{"compound": "RbVCl3", "space_group": "P63/mmc", "system": "+0.75% biaxial strain in the (0001) plane", "method": "MACE-MPA-0 (machine-learned potential)", "volume [Å³/atom]": 27.0, "expt.": "unstrained RbVCl3 (P63/mmc): volume 25.77 Å³/atom (diffraction)"}
{"compound": "NaCl-type WN", "method": "PW91", "volume [Å³/atom]": 10.3, "expt.": "WN (P-6m2): volume 10.23 Å³/atom (diffraction)"}
{"compound": "HgZrCO", "space_group": "#156", "method": "optB88-vdW", "volume [Å³/atom]": 17.5}
{"compound": "Ga2AlN2Sb", "space_group": "#44", "method": "PET-MAD-S 1.6 (machine-learned potential)", "remark": "doubtful: it relaxed to a cell whose proportions differ from the given one's by over 8%", "volume [Å³/atom]": 18.8}
{"compound": "ordered Si0.5Ge0.5", "space_group": "#160", "system": "+2.4% biaxial strain in the (0001) plane", "method": "PBE", "volume [Å³/atom]": 23.0}
{"compound": "Sn2Ge2Se3Te", "space_group": "P4/mmm", "method": "LDA", "volume [Å³/atom]": 24.7}
{"compound": "SrTiO3", "space_group": "P63/mmc", "system": "+1.2% biaxial strain in the (0001) plane", "method": "PET-OMAD-S (machine-learned potential)", "volume [Å³/atom]": 12.4, "expt.": "unstrained SrTiO3 (Pm-3m): volume 11.91 Å³/atom (diffraction)"}
{"compound": "LiCl", "space_group": "I4/mmm", "method": "LDA", "volume [Å³/atom]": 18.4, "expt.": "LiCl (Fm-3m): volume 17.00 Å³/atom (diffraction)"}
{"compound": "ordered Ta0.2Nb0.8N", "space_group": "#166", "system": "at 6 GPa", "method": "PET-OMAD-S (machine-learned potential)", "volume [Å³/atom]": 10.3}
{"compound": "Ba2YNbO6", "space_group": "Fm-3m", "system": "+1% biaxial strain in the (111) plane", "method": "PET-MAD-S 1.6+D3(BJ) (machine-learned potential)", "volume [Å³/atom]": 15.2, "expt.": "unstrained Ba2YNbO6 (Fm-3m): volume 14.99 Å³/atom (diffraction)"}
{"compound": "ordered Ga0.5Al0.5N", "space_group": "#141", "method": "MACE-MPA-0 (machine-learned potential)", "volume [Å³/atom]": 9.1}
{"compound": "ordered HgS0.25Se0.75", "space_group": "#6", "method": "PBE", "volume [Å³/atom]": 29.9}
{"compound": "YSc2In2N5", "space_group": "#166", "system": "+1% uniaxial strain along [1-100]", "method": "MACE-MPA-0+D3(BJ) (machine-learned potential)", "volume [Å³/atom]": 12.4}
{"compound": "Mo2Ni3P", "space_group": "#194", "system": "-1.5% biaxial strain in the (10-10) plane", "method": "SevenNet-l3i5 (machine-learned potential)", "volume [Å³/atom]": 11.9}
{"compound": "NbW", "space_group": "#221", "method": "SCAN", "volume [Å³/atom]": 16.7}
{"compound": "ordered In0.5Ga0.5S0.25Se0.75", "space_group": "#156", "system": "+1.5% uniaxial strain along [1-100]", "method": "PBE+D3(BJ)", "volume [Å³/atom]": 26.2}